At the DSH level, Li2RbSbBr6 (space group R-3) (biaxially strained by -0.8% in the (0001) plane) shows a calculated lowest direct bandgap of 5.019 eV.
At the MACE-MPA-0 (machine-learned potential) level, Ti2NSb (space group R3m) shows a Hill shear modulus of 66.14 GPa, a VRH-averaged elastic modulus E of 174.2 GPa, an elastic stiffness coefficient c11 of 263.4 GPa, an elastic stiffness coefficient c12 of 117.5 GPa, an elastic stiffness coefficient c13 of 104.8 GPa and an elastic stiffness coefficient c33 of 248.5 GPa.
At the DFT-PBEsol level, SnPdLa (space group P-62m) shows a softest optical mode frequency at q = 0 (negative if unstable) of 81.72 cm⁻¹.
At the mBJ level, InAl3AsBi3 (space group Amm2) shows a calculated E_gap of 0.00 eV.
Measurements on CrCl3 (P3212) find a volume of 22.60 Å³/atom (diffraction). At the DFT-r2SCAN level, CrCl3 (space group R-3c) shows a V/N of 20.6 A^3/atom.
At the PET-OMat-S (machine-learned potential) level, HfTi2GaB (space group P4/mmm) shows an elastic stiffness coefficient c44 of 67.22 GPa, a VRH Poisson's ratio of 0.224, a speed of sound (longitudinal, polycrystalline) of 5.849 km/s, an aggregate shear-wave velocity VS of 3.487 km/s and a Debye temperature from elastic wave velocities of 451.5 K.
At the DFT-HSE06 level, AuLiCuPSe4 (space group I-4) shows a calculated lowest direct bandgap of 1.474 eV.
At the DFT-PBEsol level, PdKRbBrCl3 (space group Pm) (remark: doubtful) shows a directionally averaged hole effective mass (harmonic mean) of 3.492 mₑ.
At the DFT-HSE06 level, Ta2Sc (space group Fd-3m) shows a mean density of states in a window of roughly ±0.2 eV centred on EF of 1.690 states/eV per atom.
According to DFT-r2SCAN, ZnSc2GeN4 (space group I-4) (biaxially strained by +0.8% in the (110) plane) has a strain energy per atom of 1.231 meV/atom and an avg. in-plane stress (+ = tension) of 1.930 GPa.
According to WC, Ag2Cu3Sr (space group Imm2) has a calculated E_gap of 0.00 eV.
At the DFT-HSE06 level, SnIr3Ti3Li3Si2 (space group Imm2) (biaxially strained by +2.25% in the (100) plane) shows a V/N of 14.2 A^3/atom.